## VPt3 [Pm-3m], at 3 GPa
LDA results
magnetic moment per atom: 0.3 μ_B/atom
lab value: VPt3 (Pm-3m) at ambient pressure: saturation moment per atom 0.025 μB (4.2 K, high-field magnetization to 150 kOe)

## MgTe [P42/mnm], +1% uniaxial strain along [100]
RS-DDH results
remark: doubtful: the k-points may have missed a band edge, or a crossing of bands
calculated bandgap energy: 3.6 eV
lab value: unstrained MgTe (F-43m): band gap 3.5 eV (quoted in the Experimental column of Table 1)

## CsRbMg2Bi2 [P4mm, no. 99]
PET-MAD-S 1.6 (machine-learned potential) results
formation energy per atom: -0.6 eV atom⁻¹

## Zr12AlGaO2 [R-3, no. 148], +1% (0001) biaxial strain
r2SCAN results
unit-cell parameter a: 8.561 angstrom
unit-cell parameter c: 15.13 angstrom
density: 6.346 g/cc
mean nearest-neighbor separation: 2.381 angstrom
minimum distance from O to its nearest neighbors: 2.278 angstrom
distance from oxygen to the furthest atom in its first coordination sphere: 2.282 angstrom